TPSS predicts that the Sr(K) defect in rhombohedral KLuS2 (space group R-3m) (25% Sr) has a calculated largest energy gap near the Fermi level of 1.901 eV and a calculated energy of the lowest unoccupied state relative to the highest occupied state of 0.000 eV. In the lab, KLuS2 (R-3m) shows an optical gap of 4.03 eV (at room temperature, by photoluminescence excitation, on Eu-doped single-crystalline platelets).

PBEsol predicts that the neutral V(Ba) defect (4-fold site) in rhombohedral Ba3Au2 (space group R-3) (30-atom cell) has a mean outward relaxation of the nearest neighbours around the defect of 0.312 Å and a max. displacement of host atoms of 0.549 Å.

PBE predicts that Ga substituting for In in corundum-type In2O3 (space group R-3c) (1 in 12) has a cell parameter a of 5.538 Å, a unit cell dimension c of 14.68 Å, a ⟨d⟩ from the doped site to its 6 NNs of 2.082 Å and a per-atom volume change ΔV/V_0 of -2.108 %.

PBEsol gives the neutral N(i) defect in trigonal NiCuAl (space group P3m1) (27-atom cell) a mean density of states in a window of roughly ±0.4 eV centred on E_F of 0.570 states/eV per atom.

PBE gives monoclinic Te (space group C2) a calculated band gap E_g of 0.2 eV. In the lab, Te (P3121) shows a band gap of 0.33 eV (0 K).

PBEsol predicts that Cs2AgInCl6 double perovskite (space group Fm-3m) (remark: doubtful) has an average ε_∞ of 4.008.

PBE predicts that the (0001) surface of PtAu2Cu9 (space group P-3m1) (6.4 Å film) (remark: doubtful: it includes the strain energy of another functional's geometry) has an E_surf of 1.5 J/m2.

r²SCAN predicts that the neutral Si(Ti) defect (site 2 of 2) in trigonal TiSiC2 (space group P3m1) (32-atom cell) has a calculated largest energy gap near the Fermi level of 1.315 eV and a calculated energy of the lowest unoccupied state relative to the highest occupied state of 1.315 eV.

PBE predicts that cubic Cs2GeF6(110) surface (space group Fm-3m) (13.0 Å film) has an E_vac − E_VBM of 8.0 eV.

HSE06@PBE gives rhombohedral PbCdSSe (space group R3m) a calculated largest energy gap near the Fermi level of 1.250 eV and a calculated energy of the lowest unoccupied state relative to the highest occupied state of 1.250 eV.

PET-OMat-S (machine-learned potential) gives monoclinic RuNiGeSi (space group P2_1) a bulk modulus B_0 of 172 GPa.

PBEsol predicts that monoclinic TaVO5(010) surface (space group P2_1/m) (5.6 Å film) has an average nearest-neighbor distance of 1.774 Å, a film thickness measured between the outermost atomic centers of 5.489 Å and a shortest interatomic distance of 1.579 Å.

r²SCAN predicts that a sheet of 1T-SnSe2 (1 layer) has an orientationally averaged effective hole mass (harmonic average) of 0.382 m_0.

PET-OMat-S (machine-learned potential) predicts that the Si(Bi) defect in rhombohedral double perovskite Ba2BiTaO6 (1 in 4) has an energy of substitution of -2.0 eV.

BLYP gives rock-salt ScS(110) surface (3.6 Å film) a mean density of states in a window of roughly ±0.2 eV centred on E_F of 1.064 states/eV per atom.

PBEsol gives the neutral Sc(Ru) defect in hexagonal ScRuP (space group P-62m) (27-atom cell, from the pure elements) a ΔE_f of 0.7 eV.